Simulation summary

We ran MS-B86bl on monoclinic InLa2NSr in P2/m and found that its DOS near E_F (about ±0.4 eV) is 0.564 states/eV per atom.
When trigonal CoNi3Ru2 in P3m1 is calculated with PET-OMat-S (machine-learned potential), the lowest optical-branch frequency at the BZ center (negative for an imaginary mode) is 75.46 1/cm.
When the point defect Pt_Mo^0 (site 3 of 5) in orthorhombic Ir4Mo5Pt2W in Pmm2 (48-atom supercell, referenced to the pure elements) is calculated with r2SCAN+SOC (remark: doubtful: it includes the strain energy of another functional's geometry), the ΔE_f is 0.16 eV.
When Cs3MnI5 in I4/mcm is calculated with DFT-PBEsol, the largest atomic spin magnetic moment is 4.309 μB.
We ran DFT-PBEsol on BaAgF5 in P-1 and found that its Θ_D (elastic) is 218.7 K.
When orthorhombic AuMg4P4Pd9 in Cmmm (middle pair) is calculated with optPBE-vdW (remark: doubtful: it includes the strain energy of another functional's geometry), the defect pairing energy (negative when pairing is favourable) is -0.010 eV.
We ran TASK on a sheet of orthorhombic Pd2Se3 in Cmcm (2 ML) and found that its CBM depth below vacuum is 4.19 eV.
We ran DFT (r2SCAN) on the (010) surface of InAlSe2 in P-1 (10.1 Å film) and found that its surface formation energy is 0.14 J/m².
When a neutral Tl vacancy (site 2 of 2) in AuTlSb in Pna21 (24-atom cell, from the pure elements) is calculated with DFT-PBEsol, the ΔE_f is 0.77 eV.
When the point defect v_Ni^0 in hexagonal MoNi3 in P6_3/mmc (supercell size: 24 atoms, chemical potential limit: Ni-rich) is calculated with DFT-PBEsol, the ΔE_f is 1.94 eV.
We ran DFT-PBEsol on monoclinic GaNi8Pt2 in C2/m and found that its lowest optical-branch frequency at the BZ center (negative for an imaginary mode) is 109.1 1/cm.
When orthorhombic Ag2S2SiTe2Zn in Fmm2 is calculated with SevenNet-0 (machine-learned potential), the enthalpy of formation is -0.32 eV per atom.
When the point defect v_Si^0 in tetragonal Au2BaGaSi in P4/nmm (30-atom supercell, referenced to the pure elements) is calculated with DFT-PBEsol, the ΔE_f is 0.88 eV.
When the (10-10) facet of hexagonal ordered Sn0.5Ge0.5 in P6_3mc (d_slab = 3.7 Å, hydrogen termination) is calculated with DFT (LDA), the IP is 4.96 eV.
We ran DFT-PBEsol on rhombohedral AgRh2Sn4 in R-3m and found that its DOS near E_F (about ±0.4 eV) is 0.413 states/eV per atom.
We ran DFT-PBEsol on the point defect C_i^0 in tetragonal Ga8PtY2 in P4/mmm (44-atom supercell, referenced to the pure elements) and found that its ΔE_f is 2.03 eV.
When the (100) facet of tetragonal AlRh3 in I4/mmm (film 7.6 angstroms in thickness) is calculated with PET-MAD-S 1.6 (machine-learned potential), the surface formation energy is 2.35 J/m².
When Zn substituting for Li in ferroelectric LiNbO3 in R3c (1 in 8) is calculated with r2SCAN0 (remark: doubtful: the k-mesh, or the interpolation on it, may be too coarse), the calculated largest energy gap near the Fermi level is 4.658 eV. In experiments on LiNbO3 (R3c), the optical gap is 3.95 eV (taking the gap as indirect, at an unstated temperature, by optical absorption, on a near-stoichiometric single crystal).
We ran revTPSS on Cu3NiTeSe3 in R3m (remark: doubtful: it includes the strain energy of another functional's geometry) and found that its ΔE_mix vs. P-43m Cu3NiTe4 and P-43m Cu3NiSe4 is -7.276 meV per atom.
When the (001) surface of BaPd4Ge4 in I4/m (9.5 Å film) is calculated with DFT-PBEsol, the workfunction is 4.67 eV.
We ran HSE06+D3 on a sheet of In2SeS in P63mc (4 layers) and found that its average electron effective mass is 0.19 m0.
We ran DFT-PBEsol on CdZn2Se3 in Cc and found that its calculated minimum vertical band gap is 0.914 eV.
We ran WC on orthorhombic AlCu5Ni6 in Immm and found that its calculated band gap is 0.00 eV.
When Ni substituting for Ta in TaTe4 in C2/c (1 in 6) is calculated with DFT-PBEsol (remark: doubtful), the ΔE_sub is 1.97 eV.